- rhombohedral MgSnBr6 (space group R-3, no. 148), +3% biaxial strain in the (0001) plane: DFT (LDA) V/N 28 Å³ per atom
- tetragonal Cd2SSe (space group I-42d, no. 122): Stillinger-Weber (force field) V/N 26 Å³ per atom
- cubic MgHfIrIn (space group F-43m, no. 216): MS0 V/N 18 Å³ per atom
- tetragonal YPd3Ga4 (space group P4/mmm, no. 123): DFT (r2SCAN) V/N 18 Å³ per atom
- monoclinic LiCuSi4P6 (space group Cm, no. 8): optB86b-vdW V/N 18 Å³ per atom
- orthorhombic Y2Zn4AlGa3 (space group C222, no. 21): MS1 V/N 18 Å³ per atom
- tetragonal CuO (space group P4_2/mmc, no. 131): PET-MAD-S 1.6 (machine-learned potential) V/N 11 Å³ per atom [experiment: CuO (C2/c): volume = 10.13 Å³/atom (diffraction)]
- tetragonal NaAcPH (space group P4/nmm, no. 129): hybrid DFT (HSE06) V/N 21 Å³ per atom